DFT results

PET-MAD-S 1.6 (machine-learned potential) gives CsLuSeTe (Pmm2) a lowest optical phonon at the zone centre (negative if imaginary) of 25.24 cm⁻¹.
DFT (LDA) gives NbS$_{2}$ (niobium disulfide) (P6$_{3}$/mmc) a volume of 18 Å³ per atom.
PET-OMat-S (machine-learned potential) predicts that Ge$_{3}$SSe$_{2}$ (I4/mmm) has a lowest optical phonon at the zone centre (negative if imaginary) of -128.0 cm⁻¹.
PBE+D3(BJ) gives molybdenum rhenium sulfide (Mo3ReS8) (No. 25) (-2% biaxial strain in the (010) plane) a volume of 17 Å³ per atom.
PET-OMat-S (machine-learned potential) predicts that RuNiAl$_{2}$ (P4/mmm) has a volume of 13 Å³ per atom.
PET-OMat-S (machine-learned potential) gives Pd5CoSi2Ge (Amm2) a volume of 14 Å³ per atom.
DFT (LDA) predicts that ordered In$_{0.5}$Ga$_{0.5}$Sb (P3m1) has a lowest optical phonon at the zone centre (negative if imaginary) of 32.57 cm⁻¹.
Measurements on unstrained ScN (Fm-3m) find a volume of 11.46 Å³/atom (diffraction). DFT-PBE predicts that rock-salt ScN (Fm-3m) (-1.6% uniaxial strain along [110]) has a volume of 11 Å³ per atom.
DFT-PBEsol gives InCuO (Cmme) a density of states within about 0.4 eV of the Fermi level of 0.145 states/eV per atom.
PBE+D4 gives In$_{2}$B$_{4}$N$_{3}$P$_{3}$ (Cm) (lattice parameters set to Ga$_{2}$B$_{4}$N$_{3}$P$_{3}$ values) a theoretical band gap of 0.0 eV.
DFT-r2SCAN predicts that SiGe (P-6m2) (-1.5% biaxial strain in the (10-10) plane) has a lowest optical phonon at the zone centre (negative if imaginary) of 68.69 cm⁻¹.
As measured, ZnSe (P63mc) has a volume of 22.39 Å³/atom (diffraction). PW91 gives wurtzite zinc selenide (P6$_{3}$mc) a volume of 24 Å³ per atom.
DFT-PBE predicts that VTaO$_{4}$ (R-3m) has an energy of formation of -2.4 eV per atom.
DFT-HSE06 predicts that ordered Sn$_{1.5}$Si$_{1.5}$N$_{4}$ (P-6) has a theoretical smallest direct gap of 2.821 eV.
PW91 gives HfMoO$_{5}$ (Pm) (remark: doubtful) a mean electron mass of 0.77 electron masses.
DFT-PBEsol predicts that In$_{2}$Bi (P6$_{3}$/mmc) has a volume of 28 Å³ per atom.
DFT-PBE predicts that Hf$_{2}$CSi (R-3m) has a volume of 16 Å³ per atom.
MACE-MPA-0+D3(BJ) (machine-learned potential) gives LuTaO$_{4}$ (lutetium tantalate) (I-4m2) a shear modulus (Hill average) of 49.32 GPa, a Young's modulus (Hill average) of 135.2 GPa, an elastic constant C11 of 344.3 GPa, an elastic constant C12 of 97.07 GPa, an elastic constant C13 of 128.7 GPa and an elastic constant C33 of 208.9 GPa.
SevenNet-l3i5 (machine-learned potential) predicts that YScGaN$_{3}$ (P3m1) has a volume of 12 Å³ per atom.
DFT (LDA) predicts that CaCdSSe (Pmm2) has an energy of formation of -1.2 eV per atom.
DFT-r2SCAN gives a nanosheet of GeSb$_{2}$S$_{4}$ (remark: doubtful) an ionization potential of 5.2 eV.
DFT-PBEsol predicts that TaFeSb (F-43m) (lattice parameters set to VFeSb values) has a largest spin moment on one atom of 0.000 μB.
PET-MAD-S 1.6 (machine-learned potential) predicts that a nanosheet of Bi$_{2}$S$_{3}$ (bismuth(III) sulfide) (in-plane ε$_{xx}$ = ε$_{yy}$ = +1%) has an energy relative to the unstrained cell of 1.455 meV/atom and a mean in-plane stress, positive in tension of 0.811 N/m.
DFT (LDA) predicts that CoB (Pnma) (-1.6% biaxial strain in the (001) plane) has a longest distance from B to its first shell of neighbours of 2.090 Å and a strain normal to the (001) plane of 1.421 %.